{"compound": "tetragonal RbBe₄As₃", "space_group": "P4/mmm, #123", "method": "DFT (PBEsol)", "remark": "doubtful", "static k value": 15.6}
{"compound": "Ca4As2BrI", "space_group": "R-3m", "method": "DFT (PBEsol)", "static k value": 13.3}
{"compound": "monoclinic LiClF₂", "space_group": "C2/m, #12", "method": "DFT (r2SCAN)", "static k value": 26.0}
{"compound": "cubic LuF₃", "space_group": "Pm3̄m, #221", "system": "Pm-3m starting model", "method": "DFT (r2SCAN)", "static k value": 6.0, "experimental value": "LuF3 (Pnma): static permittivity 16.11 (along c, 295 K, polarized infrared reflectance)"}
{"compound": "monoclinic SrPdO₃", "space_group": "C2/m, #12", "system": "(010) plane strained biaxially by +1%", "method": "DFT (r2SCAN)", "static k value": 17.2}
{"compound": "CoPS", "space_group": "P213", "method": "DFT (PBEsol)", "static k value": 26.5}
{"compound": "RbCaH2F", "space_group": "P4/mmm", "system": "+0.8% uniaxial strain along [100]", "method": "N12", "static k value": 12.9}
{"compound": "monoclinic In₃GaTeSe₃", "space_group": "Pm, #6", "method": "DFT (r2SCAN)", "static k value": 17.1}
{"compound": "CsHF", "space_group": "C2/m", "method": "DFT (r2SCAN)", "static k value": 5.6}
{"compound": "SrSc2S4", "space_group": "I422", "system": "on the lattice of SrAl2S4", "method": "r2SCAN+D3(BJ)-ATM", "static k value": 10.6}
{"compound": "CaZrHf2O7", "space_group": "C2", "method": "DFT (PBEsol)", "static k value": 11.8}
{"compound": "tetragonal Ga₂Te₅", "space_group": "I4/m, #87", "system": "under uniaxial strain of +1.2% in the [001] direction", "method": "DFT (r2SCAN)", "static k value": 21.7}
{"compound": "monoclinic Hf₂ZrSeS₅", "space_group": "Cm, #8", "method": "DFT (PBEsol)", "remark": "doubtful", "static k value": 37.6}
{"compound": "rhombohedral SrLa₂SnO₆", "space_group": "R3̄, #148", "system": "under uniaxial strain of -1.5% in the [112̄0] direction", "method": "DFT (PBEsol)", "static k value": 19.3}
{"compound": "Mg3Ga2O6", "space_group": "R3m", "method": "DFT (PBEsol)", "static k value": 11.5}
{"compound": "cubic MgTiF₆", "space_group": "Fm3̄m, #225", "method": "DFT (PBEsol)", "static k value": 6.3}
{"compound": "thortveitite-type Lu₂Si₂O₇", "system": "P = 12 GPa", "method": "DFT (PBEsol)", "static k value": 9.2}
{"compound": "monoclinic ScVO₄", "space_group": "P2/c, #13", "system": "P = 3 GPa", "method": "DFT (r2SCAN)", "static k value": 32.5}
{"compound": "tetragonal Li₃AsO₄", "space_group": "I4̄2m, #121", "method": "GAM", "static k value": 6.0}
{"compound": "M'-type YTaO₄", "system": "(100) plane strained biaxially by +1%", "method": "DFT (r2SCAN)", "static k value": 16.4}
{"compound": "Rb2LiIrBr6", "space_group": "P-3m1", "system": "-1.2% biaxial strain in the (11-20) plane", "method": "DFT (r2SCAN)", "static k value": 7.5}
{"compound": "ZnInGaSeS2Te", "space_group": "P1", "method": "DFT (r2SCAN)", "static k value": 10.0}
{"compound": "RbGaC2O6", "space_group": "R-3", "system": "on the lattice of RbAlC2O6", "method": "r2SCAN+D3(BJ)", "static k value": 6.4}
{"compound": "Ga6P3As2Sb", "space_group": "Pmm2", "method": "DFT (PBEsol)", "remark": "doubtful", "static k value": 15.1}